orthorhombic Sn₂Cl₃Br (Cmcm)
functional: hybrid DFT (HSE06)
calculated band gap: 3.55 eV

tetragonal AgPN₂ (I4̄2d), at 4 GPa
functional: ωB97X
calculated band gap: 8.64 eV

tetragonal MgInCu (P4/nmm)
functional: hybrid DFT (HSE06)
calculated band gap: 0.00 eV

monoclinic SrGeN₂O₈ (C2/m)
functional: DFT (r2SCAN)
calculated band gap: 3.45 eV

orthorhombic GaAl₂As₃ (Cmc2₁), on the lattice of GaAl2P3
functional: hybrid DFT (HSE06)
calculated band gap: 2.15 eV

half-Heusler NbIrGe, +3% uniaxial strain along [111], other dimensions held
functional: DFT (PBEsol)
calculated band gap: 0.52 eV

tetragonal YRe₂Ga₂C (P4/mmm)
functional: DFT (r2SCAN)
calculated band gap: 0.00 eV

monoclinic Hg₂MgZn₃S₆ (Cm)
functional: DFT (LDA)
calculated band gap: 0.61 eV

monoclinic NiP₂O₆ (C2/m)
functional: hybrid DFT (HSE06)
calculated band gap: 5.31 eV

tetragonal MgBeGe₂P₄ (I4̄), -3.6% biaxial strain in the (001) plane
functional: hybrid DFT (HSE06)
calculated band gap: 1.68 eV

MgZnO2 (P4/nmm), +3% uniaxial strain along [100], other dimensions held
functional: DFT (PBEsol)
calculated band gap: 1.83 eV
measured: MgZnO2 (alloy, P63mc): band gap 4.5 eV (film)

monoclinic Mg₄ZnCdS₆ (C2/m), at 15 GPa
functional: DD-RSH-CAM
calculated band gap: 3.39 eV

monoclinic AgAu₂TeSe₃I (Cm), +3% uniaxial strain along [001]
functional: hybrid DFT (HSE06)
calculated band gap: 1.47 eV

hexagonal AgAuAl₂O₄ (P6̄m2), at 2.5 GPa
functional: sX-LDA
calculated band gap: 1.62 eV

RbKPdBr4 (Pmmm), +3.38% shear strain between [001] and [100]
functional: hybrid DFT (HSE06)
calculated band gap: 2.64 eV

TlTeS (P1), +0.75% biaxial strain in the (001) plane
functional: DD-r2SCANH
calculated band gap: 1.64 eV

Sc2GaAl3 (Pmm2)
functional: optB88-vdW
calculated band gap: 0.00 eV

Ga2Al3As5 (I-4m2)
functional: r2SCAN+SOC
calculated band gap: 1.52 eV

orthorhombic KCd₂InSe₂S₂ (Fmm2)
functional: hybrid DFT (HSE06)
remark: doubtful: it relaxed to a cell whose proportions differ from the given one's by over 8%
calculated band gap: 1.99 eV

hexagonal Ga₂S₃ (P6₁), -1% biaxial strain in the (11-20) plane
functional: hybrid DFT (HSE06)
calculated band gap: 3.01 eV
measured: unstrained Ga2S3 (Cc): band gap 3.4 eV

hexagonal Al₂O₃ (P6₃/mmc), at 12 GPa
functional: DFT (LDA)
calculated band gap: 4.79 eV
measured: Al2O3 (sapphire, R-3c) at ambient pressure: band gap 9.0 eV

orthorhombic Ba₂SrO₃ (Immm), +3% uniaxial strain along [010], other dimensions held
functional: DFT (r2SCAN)
calculated band gap: 2.80 eV

cubic TaPtAl (F4̄3m)
functional: M06-2X
calculated band gap: 3.63 eV

tetragonal AlBN₂ (P4̄m2)
functional: hybrid DFT (HSE06)
calculated band gap: 4.45 eV